Computed values

Crystal  Space group  Method  Cell volume per atom [Å³ per atom]  lab value
Tl₂HfBr₆  P2₁/c  r2SCAN+rVV10  32  -
K₂OsSnH₆  Fm-3m  r2SCAN meta-GGA  13  -
NiBO3  R-3  r2SCAN meta-GGA  8  -
LaEu₂P₂  P-3m1  r2SCAN meta-GGA  32  -
CsMnCrF₆  Imma  r2SCAN+U  16  -
KFeO₂  C2  r2SCAN+U  18  KFeO2 (Pbca): volume 15.55 Å³/atom (diffraction)
ordered Mg₀.₈Cd₀.₂S  P3m1  HSEsol  19  -
BaCaBe4N4  Cccm  r2SCAN+rVV10  12  -
Li5Be2Cd3P5  C2  r2SCAN meta-GGA  16  -
Zn₂WTe₂Cl₄  R3m  r2SCAN+rVV10  23  -
SrCo₃(P₂O₇)₂  P2₁/c  r2SCAN+U  12  volume 11.52 Å³/atom (293 K, diffraction)
Pb₂TiVO₆  Pmm2  r2SCAN+U  13  -
CsUSe3  Pm-3m  r2SCAN+rVV10  32  -
NaInPo₂  I-42d  r2SCAN+rVV10  40  -
K2CuF5  Pnma  r2SCAN meta-GGA  14  -
ScMoB₄  Cmmm  r2SCAN meta-GGA  10  -
Li2Sr4Mg6N7  P3m1  r2SCAN+rVV10  15  -
KNi₂O₄  R-3m  r2SCAN+rVV10  12  -
Sc₅OsTl₃  P6₃/mcm  r2SCAN meta-GGA  22  -
BaGd2CuO5  P4/mbm  DFT (PBE)  14  BaGd2CuO5 (Pnma): volume 14.16 Å³/atom (diffraction)
PbNi₃O₆  C2/m  r2SCAN meta-GGA  12  -
CsAgCl₂  R-3m  r2SCAN meta-GGA  33  CsAgCl2 (Cmcm): volume 29.84 Å³/atom (diffraction)
La₅Re₂O₁₂  Cmmm  r2SCAN meta-GGA  15  -
MoBeB  P6₃/mmc  r2SCAN meta-GGA  9  -